DFT results

[rigid-ion Morse (force field)] cubic Mg₃ZnO₄ in Pm3̄m, uniaxial strain ∥ [111]: +2.4%, transverse dimensions constant: strain energy = 5.266 meV atom⁻¹, uniaxial stress (tension positive) = 7.387 GPa
[GLLB-SC] rhombohedral ScNaF₄ in R3̄m (remark: doubtful): harmonic mean of the directional hole effective masses = 1.701 m_e
[GGA-PBEsol] cubic TaZn₂ in Fd3̄m, +1% uniaxial deformation along [111]: volume = 14.4 Å^3/atom
[GGA-PBEsol] orthorhombic FeCoPtNi in Pmmm: net magnetization = 1.41 μB/atom [lab value: FeCoPtNi (alloy, Fm-3m): saturation moment per atom 1.452 μB (50 K, isothermal magnetization)]
[PBEsol+SOC] cubic IrSn₂ in Fm3̄m: calculated band gap = 0.00 eV [lab value: band gap 0 eV (a metal, no gap)]
[rev-vdW-DF2] cubic RhAl₃ in Pm3̄m, -1% uniaxial deformation along [111]: volume = 14.5 Å^3/atom
[PET-OMAD-S (machine-learned potential)] CdHg3S2Se2 in P3m1: lowest Γ-point phonon frequency excluding acoustic modes (imaginary reported as negative) = 19.48 cm-1
[r²SCAN] cubic CoTiF₆ in Fm3̄m (remark: not the ground state): length of lattice vector a = 7.732 Å, mass density = 3.172 g/cc, average nearest-neighbor distance = 1.889 Å, shortest Ti–neighbor distance in the first coordination shell = 1.874 Å, longest Ti–neighbour distance in the first coordination sphere = 1.874 Å